Formula  Symmetry  System  Method  Remark  Result  experiment
cubic perovskite strontium titanium oxide  -  barium-for-strontium substitution, 1 in 8  AM05  doubtful: it includes the strain energy of another functional's geometry  substitution energy 0.28 eV  -
rhombohedral elemental silver  R-3m  (0001) facet, 21.0 Å film  PBE+D3  -  N(E) within ~0.2 eV of E_F 0.299 states/eV per atom  -
rhombohedral MnBi2Te4  R-3m  2D form, 2 layers  TPSS  -  magnetic moment 0.71 μ_B/atom  -
TiOBr  Pmmn  sheet, 1 layer  DFT-r2SCAN  -  calculated bandgap 0.00 eV  bulk TiOBr (Pmmn): band gap = 2.0 eV (single crystal, transmittance edge)
SnSi4C5  P3m1  neutral Si vacancy (site 1 of 4), 30-atom cell  DFT-PBEsol  doubtful: the moment doesn't fit the electron count, so bands are partly filled on this k-mesh  calculated width of the largest electronic gap close to E_F 0.839 eV; calculated HOMO-LUMO gap 0.000 eV  -
tetragonal CuSnO2  P4mm  2D form, 2 layers  PBEsol+U  doubtful  N(E) within ~0.2 eV of E_F 0.345 states/eV per atom  -
orthorhombic Cr2TaNbO8  Imm2  -  DFT-PBEsol  doubtful  conduction-band effective mass 1.01 m₀  -
rhombohedral ordered Mg0.2Zn0.8Te  R3m  (11-20) facet, 6.5 Å film  WC  -  ionization potential 5.36 eV  -
trigonal ZrTi2N3  P-3m1  neutral zirconium-on-titanium antisite, 24-atom cell, from the pure elements  r2SCAN+rVV10  doubtful: it includes the strain energy of another functional's geometry  E_form 0.19 eV  -
hexagonal tantalum mononitride  P6_3/mmc  (10-10) facet, 10.0 Å film  r2SCAN+rVV10  -  work function Φ 4.44 eV  TaN (phase not stated): work function = 4.3 eV (film, approximate, gate metal)
PtSSe  P3m1  neutral H interstitial, 24-atom cell  PBE+D3(BJ)  doubtful  total spin moment m_s of the cell 0.204 Bohr magnetons; max. atomic spin moment m_s 0.035 Bohr magnetons  -
cubic lithium arsenide  Pm-3m  -  DFT (LDA)  -  N(E) within ~0.2 eV of E_F 0.449 states/eV per atom  -
tungsten disulphide  -  2D form  DFT-PBEsol  -  lattice parameter along the a axis 3.146 Å; average nearest-neighbor distance 2.399 Å; thickness t measured between outermost atomic centres 3.136 Å; average distance from S to its 3 nearest neighbors 2.399 Å  -
rhombohedral BeCdSSe  R3m  (11-20) facet, 7.7 Å film  PBE+D3(BJ)  -  calculated bandgap 2.37 eV  -
hexagonal BaPtSb  P-6m2  neutral antimony interstitial, 24-atom cell  DFT-PBEsol  -  largest host-atom relaxation distance 2.669 Å  -
Mo2Te3S  Cm  sheet, 1 layer  rVV10  -  energy of cleavage 0.44 J/m2  -